Calculations on BaEuSi₄ in P3̄m1, #164 with r²SCAN yield a density of states N(E) averaged over approximately EF ± 0.4 eV of 0.598 states/eV per atom, a near-EF spin polarization of 47.83 % and a max. atomic spin moment ms of 6.733 μ_B.
Calculations on the (11-20) surface of wurtzite InN in P63mc (5.3 Å film) with GGA-PBEsol yield an electron affinity (EA) of 4.87 eV. Experiment gives InN (P63mc) an electron affinity of 5.7 eV.
Calculations on the (100) surface of ZrO2 in Pca21 (5.3 Å film) with HSE06@PBE (remark: doubtful: the cells may differ in a second way, such as a distortion that only some of them made, so their differences needn't come from the stated change) yield a calculated band gap of 5.63 eV. Experiment gives bulk ZrO2 (P21/c) a band gap of 5.5 eV.
With HSE06@PBE, we obtain for a sheet of W₂Se₃S in Cm, #8 (1 layer) an electron affinity (EA) of 3.16 eV.
Calculations on ZrTaSi₂ in R3̄m, #166 with r²SCAN yield a lattice parameter a of 3.719 angstrom and a cell parameter along the c axis of 18.23 angstrom.
Calculations on a (11-20) film of InBP₂ (about 7 Å thick (on the ordered crystal's own axes), with N for the outermost P) with LDA yield a calculated lowest direct band-gap energy E_dir of 0.752 eV.
With GGA-PBE, we obtain for a (112̄0)-oriented surface of Al₂CS in R3m, #160 (8.7 Å film) an ionization potential of 4.59 eV.
Calculations on a (100)-oriented surface of Ge₄S₃Se₅ in C2, #5 (15.3 Å film) with HSE06@PBE yield an ionization potential of 6.36 eV.
Calculations on the (11-20) surface of MgCuZnO3 in P3m1 (9.6 Å film) with r²SCAN yield an electron work function of 5.01 eV.
Calculations on a neutral oxygen-site vacancy (site 6 of 8) in ZrTi₃O₈ in Pm, #6 (24-atom cell, from the pure elements) with GGA-PBEsol yield an energy of formation of 6.24 eV.
Calculations on Ga4YInAl4N10 in Pm with SevenNet-0 (machine-learned potential) yield an isotropic aggregate VS of 3.605 km s⁻¹ and a Debye temperature from elastic wave velocities of 558.0 K.
Calculations on the (111) surface of Pt in Fm-3m (20.5 Å film) with GGA-PBEsol yield a density of states N(E) averaged over approximately EF ± 0.2 eV of 1.848 states/eV per atom.